## In3AlO6 (space group R3, rhombohedral), biaxially strained by -2.4% in the (0001) plane
DFT (PBEsol) results
minimum optical phonon frequency ω_min at the Γ point (imaginary modes negative): 134.3 cm⁻¹

## NiCu2Al (space group Cmmm), +3% biaxial strain in the (010) plane
DFT (PBE) results
a: 5.237 Å
unit-cell parameter b: 6.736 Å
lattice parameter c: 2.797 Å
ρ_calc: 7.160 g/cc
mean nearest-neighbour distance: 2.551 Å
shortest center-to-vertex distance in the Al coordination polyhedron: 2.551 Å

## CaF2 (space group Fm-3m)
GW (G0W0@PBE) results
computed minimum direct band gap: 10.84 eV
lab value: smallest direct gap 12.1 eV (far-UV reflectance)

## rutile hafnium oxide
DFT (PBEsol) results
mean atomic volume: 12.3 Å³/atom
lab value: HfO2 (P21/c): volume 11.53 Å³/atom (diffraction)